Calculated properties

Task: estimate the PET-OMAD-S (machine-learned potential) result for Mg3Lu2Sc (P-3m1).
Answer: incompressibility 47 GPa

Q: What does SevenNet-l3i5+D3(BJ) (machine-learned potential) give for LiN3 (R-3m)?
A: The frequency of the lowest Γ-point optical mode (negative values denote imaginary frequencies) is 130.3 1/cm.

Task: estimate the GGA-PBEsol result for antifluorite lithium oxide (at 10 GPa).
Answer: incompressibility 122 GPa
Measurements on Li2O (Fm-3m) at ambient pressure find a bulk modulus of 89 GPa (room temperature or extrapolated to static limit).

Task: estimate the GGA-PBEsol result for AgNi2Sn (Fm-3m).
Answer: E_f -0.1 eV/atom

Task: estimate the HSE06@PBE result for tetragonal Ba₂BeN₂ (I4/mmm, tetragonal).
Answer: calculated min. direct gap 1.749 eV

Task: estimate the r2SCAN+SOC result for hexagonal LaAuGe (P6₃mc, hexagonal) (under biaxial strain of +0.75% in the (0001) plane).
Answer: volume per atom 24 Å³/atom
In experiments on unstrained LaAuGe (P63mc), the volume is 23.45 Å³/atom (diffraction).

Task: estimate the LDA result for zinc telluride (at 1.5 GPa).
Answer: m_e* 0.09 mₑ
Experiment gives ZnTe (F-43m) at ambient pressure an electron mass of 0.13 m_e.

Q: What does GGA-PBEsol give for cubic PtK₂ (Fm3̄m, cubic)?
A: The density is 4.327 g cm⁻³, the avg. NN distance r_NN is 3.241 Å, the a-axis length is 7.486 Å and the mean bond length between the K site and its 4 nearest neighbours is 3.241 Å.

Q: What does WC give for B1 potassium fluoride?
A: The volume per atom is 19 Å³/atom.
Measurements on KF (Fm-3m) find a volume of 19.11 Å³/atom (diffraction).

Task: estimate the r²SCAN result for cubic B₄AsN₃ (P4̄3m, cubic).
Answer: calculated E_g 1.0 eV

Q: What does PET-MAD-S 1.6 (machine-learned potential) give for delta′-niobium nitride (P6₃/mmc, hexagonal)?
A: The volume per atom is 11 Å³/atom.
In the lab, it shows a volume of 10.55 Å³/atom (diffraction).

Q: What does GGA-PBEsol give for cubic zinc sulfide?
A: The calculated min. direct gap is 2.095 eV.
Measurements on it find a band gap of 3.8 eV (sphalerite, p-type).

Task: estimate the PET-OMAD-S (machine-learned potential) result for TiTaAl2 (P4/mmm).
Answer: arithmetic mean of the Voigt and Reuss shear moduli 67.75 GPa, isotropic Young's modulus in the Voigt–Reuss–Hill (VRH) scheme 173.2 GPa, elastic tensor component C11 253.2 GPa, elastic tensor component C12 51.00 GPa, elastic tensor component C13 89.79 GPa and elastic tensor component C33 204.9 GPa

Q: What does PET-OMAD-S (machine-learned potential) give for tetragonal B₃N₂P (I4̄m2, tetragonal)?
A: The E_f is -0.6 eV/atom.

Q: What does PET-OMat-S (machine-learned potential) give for PtRuAgAl (F-43m)?
A: The arithmetic mean of the Voigt and Reuss shear moduli is 44.56 GPa, the isotropic Young's modulus in the Voigt–Reuss–Hill (VRH) scheme is 123.3 GPa, the polycrystalline Poisson's ratio ν (Hill average) is 0.384, the aggregate compressional wave velocity V_P is 4.468 km s⁻¹, the transverse sound velocity v_t of the polycrystalline aggregate is 1.942 km s⁻¹ and the Debye temperature derived from elastic moduli is 264.0 K.

Q: What does GGA-PBE give for NaCl-type indium monotelluride?
A: The density of states within about 0.2 eV of the Fermi energy is 0.494 states/eV per atom and the Fermi-surface average of v_F is 9.438 10⁵ m/s.

Task: estimate the r²SCAN result for TiHfSiGe (Cmm2).
Answer: E_f -0.5 eV/atom

Task: estimate the GGA-PBEsol result for L12 LaPd₃ (under biaxial strain of -3.6% in the (001) plane).
Answer: density of states within about 0.2 eV of the Fermi energy 0.262 states/eV per atom, Fermi-surface average of v_F 6.982 10⁵ m/s, Drude plasma energy ħω_p averaged over directions 4.665 eV, bare in-plane plasma frequency ω_p,ab 4.602 eV, free-carrier plasma energy in the c direction 4.790 eV and product of resistivity and electron mean free path, averaged over directions 17.82 10⁻¹⁶ Ω m²

Q: What does PET-OMAD-S (machine-learned potential) give for 3C-silicon carbide (-3% uniaxial strain parallel to [001])?
A: The volume per atom is 10 Å³/atom.
In experiments on unstrained SiC (F-43m), the volume is 10.35 Å³/atom (diffraction).

Q: What does r²SCAN give for cubic Ta₃Ag (Pm3̄m, cubic)?
A: The E_f is 0.3 eV/atom.

Q: What does r²SCAN give for tetragonal InPS₄ (I4̄, tetragonal) (remark: doubtful)?
A: The m_e* is 0.40 mₑ.

Q: What does GGA-PBE give for cubic lanthanum dihydride (at 2.5 GPa)?
A: The density of states within about 0.2 eV of the Fermi energy is 0.309 states/eV per atom and the Fermi-surface average of v_F is 5.190 10⁵ m/s.

Task: estimate the r2SCAN+rVV10 result for cadmium telluride (at 1 GPa).
Answer: calculated E_g 1.2 eV
As measured, CdTe (F-43m) at ambient pressure has a band gap of 1.45 eV (298 K).

Q: What does mBJ give for alpha-boron (at 10 GPa)?
A: The calculated E_g is 1.4 eV.
Measurements on B (phase not stated) at ambient pressure find a band gap of 1.55 eV (298 K).